{"compound": "NbWSe4", "space_group": "Cm", "method": "LDA", "density of states within about 0.2 eV of the Fermi level [states/eV per atom]": 0.403}
{"compound": "In2GeO", "space_group": "R-3m", "method": "PBEsol", "remark": "doubtful", "density of states within about 0.2 eV of the Fermi level [states/eV per atom]": 0.320}
{"compound": "Sr3CaO4", "space_group": "P-43m", "method": "r2SCAN", "mean electron effective mass [electron masses]": 0.42}
{"compound": "Cd1 P2 Pb1", "space_group": "I-42d, no. 122", "method": "PBEsol+D3", "volume [Å³ per atom]": 25.7}
{"compound": "Cs1 H2 Pt1 Rb1", "space_group": "R3m, no. 160", "method": "WC", "mean electron effective mass [electron masses]": 0.70}
{"compound": "Mn2 Os1 Si1", "space_group": "Pmmm, no. 47", "method": "PBEsol+SOC", "remark": "doubtful", "net magnetic moment [μB per atom]": 0.50}
{"compound": "C2 Cd1 Ge1 Ti4", "space_group": "P-6m2, no. 187", "method": "BEEF-vdW", "formation energy [eV per atom]": -0.68}
{"compound": "Hf3TiBi2P2", "space_group": "P3m1", "method": "PET-OMAD-S (machine-learned potential)", "remark": "without LO-TO splitting", "highest zone-center phonon frequency [cm⁻¹]": 392}
{"compound": "NbO-type WN", "system": "(001) biaxial strain, ε = -2%", "method": "LDA", "volume [Å³ per atom]": 10.9, "experimental value": "unstrained WN (P-6m2): volume 10.23 Å³/atom (diffraction)"}
{"compound": "CoC2N2SeS", "space_group": "Cm", "method": "vdW-DF2", "largest spin moment on one atom [μB]": 0.849}
{"compound": "InAlGa2O6", "space_group": "Cm", "method": "PBEsol", "mean electron effective mass [electron masses]": 0.25}
{"compound": "Au1 La2", "space_group": "Immm, no. 71", "method": "r2SCAN+SOC", "density of states within about 0.4 eV of the Fermi level [states/eV per atom]": 1.262}